compound	space group	theory	remark	result	experiment
monoclinic MoF$_5$	C2/m	PBE+U	it relaxed far from the starting structure	lattice constant a 10.442 Å; lattice constant b 14.878 Å; lattice constant c 6.117 Å; cell angle β 87.44 degrees	a = 9.472, b = 14.12, c = 5.086 Å (single crystal, 100 K, single-crystal XRD, on the paper's own axes)
L12 TiRh$_3$	-	vdW-DF-cx	-	lattice constant a 3.806 Å	a = 3.822 Å (Cu3Au type)
rock-salt NdN	-	r2SCAN-L	-	lattice constant a 5.153 Å	a = 5.14 Å (NaCl type, structure type probable)
monoclinic NaLiHSiB$_3$O$_8$	P2$_1$/c	BEEF-vdW	-	lattice constant a 6.837 Å; lattice constant b 13.982 Å; lattice constant c 7.786 Å; cell angle β 124.20 degrees	-
B2 MgAg	Pm$\bar{3}$m	vdW-DF3-opt2	-	lattice constant a 3.302 Å	a = 3.31 Å (CsCl type, 298 K)
monoclinic K$_2$SiO$_3$	P2$_1$/c	AM05	it relaxed far from the starting structure	lattice constant a 6.267 Å; lattice constant b 13.283 Å; lattice constant c 15.818 Å; cell angle β 108.20 degrees	-
zinc-blende CdSe	-	LAK	-	lattice constant a 6.229 Å	a = 6.08 Å (zincblende, 300 K)
orthorhombic BaTi$_4$O$_9$	Pmmn	HSE06+D3	-	lattice constant a 3.753 Å; lattice constant b 14.414 Å; lattice constant c 6.249 Å	a = 3.797, b = 14.532, c = 6.294 Å (X-ray powder diffraction, on the paper's own axes)
vacancy-ordered double perovskite Cs2TeBr6	Fm-3m	r²SCAN	-	lattice constant a 11.063 Å	a = 10.873 Å (diffraction)
tetragonal Bi$_2$O$_2$Se	I4/mmm	r2SCAN+rVV10	-	lattice constant a 3.878 Å; lattice constant c 12.192 Å	a = 3.89 Å (body-centred tetragonal layered, X-ray diffraction)
monoclinic NaBa$_2$Cu$_3$S$_5$	C2/m	AM05	-	lattice constant a 16.350 Å; lattice constant b 5.481 Å; lattice constant c 10.275 Å; cell angle β 98.43 degrees	-
cubic Ru$_2$TiSi	Fm$\bar{3}$m	rVV10	-	lattice constant a 6.033 Å	a = 5.96 Å (L2_1, powder, XRD Rietveld refinement)
cubic LaIn$_3$	Pm$\bar{3}$m	PBEsol	-	lattice constant a 4.704 Å	a = 4.739 Å
chalcopyrite AgInS2	I-42d	PBE	-	lattice constant a 5.926 Å; lattice constant c 11.506 Å	a = 5.828, c = 11.19 Å (chalcopyrite, 298 K, low-temperature form)
TlAgTe2	I-4m2	RPBE	-	lattice constant a 3.651 Å; lattice constant c 19.220 Å	a = 3.92, c = 15.22 Å (298 K)
UAl3	Pm-3m	vdW-DF2	-	lattice constant a 4.379 Å	a = 4.254 Å
cubic NiCr$_2$O$_4$	Fd$\bar{3}$m	r2SCAN0	-	lattice constant a 8.290 Å	a = 8.318 Å (cubic, X-ray diffraction)
triclinic RuP$_4$	-	PBE+D3	-	lattice constant a 4.693 Å; lattice constant b 7.125 Å; lattice constant c 7.498 Å; cell angle α 111.18 degrees; cell angle β 90.35 degrees; cell angle γ 100.44 degrees	a = 4.713 Å (diffraction, on the paper's own axes)
L21 Co$_2$TiAl	-	r2SCAN0	-	lattice constant a 5.894 Å	a = 5.849 Å
NbPt3	P21/m	RPBE	-	lattice constant a 4.954 Å; lattice constant b 5.633 Å; lattice constant c 9.444 Å; cell angle β 100.67 degrees	b = 5.537 Å (on the paper's own axes)
pyrite-type OsS$_2$	Pa$\bar{3}$	r2SCAN0	-	lattice constant a 5.599 Å	a = 5.619 Å (cubic)
hexagonal LaOs$_2$	P6$_3$/mmc	AM05	-	lattice constant a 5.304 Å; lattice constant c 9.136 Å	a = 5.419, c = 9.083 Å (MgZn2 type (C14))
monoclinic Li(H$_2$SeO$_3$)(HSeO$_3$)	Pc	HSEsol	-	lattice constant a 5.414 Å; lattice constant b 7.894 Å; lattice constant c 6.982 Å; cell angle β 122.67 degrees	-
monoclinic Tl$_2$SnS$_3$	C2/m	r²SCAN	-	lattice constant a 23.467 Å; lattice constant b 3.874 Å; lattice constant c 7.465 Å; cell angle β 91.72 degrees	-